YTeCl in P63mc, on the lattice of BiTeCl | GW (G₀W₀@PBEsol) | computed bandgap: 2.65 eV
tetragonal BaSnNb2O6 in #123, at 10 GPa | rev-vdW-DF2 | computed bandgap: 0.00 eV
monoclinic Pb3ZrNb2O9 in #8 | HSEsol | computed bandgap: 0.00 eV
orthorhombic MgZnO2 in #25, Pmm2 order | DFT-PBEsol | computed bandgap: 1.47 eV [experimental value: Mg0.5Zn0.5O (alloy): band gap 4.5 eV (film, metastable solid solution)]
Y3GaO6 in Cmc21 | PBE0@PBE | computed bandgap: 6.26 eV [experimental value: band gap 5.49 eV (powder, UV-visible absorption)]
hexagonal Hf2CrN3 in #187, at 4 GPa | DFT (LDA) | computed bandgap: 0.00 eV
NaN3 in C2/m | GW (G₀W₀@PBE) | computed bandgap: 7.56 eV
trigonal GeTiO4 in #149 | WC | computed bandgap: 3.95 eV
rhombohedral Ru4GeSi3 in #146 | HSE06@PBE (remark: doubtful: the step to a band edge, which was taken from another method's bands, may not hold here) | computed bandgap: 0.36 eV
RbBiO2 in R-3m | DFT-PBEsol | computed bandgap: 0.76 eV
trigonal Mo2SeTe3 in #156, -2% uniaxial strain along [0001] | optB88-vdW | computed bandgap: 0.47 eV
Sn3PbS2Se2, 2D form, +0.75% biaxial strain in its plane | PBE0@PBE | computed bandgap: 2.36 eV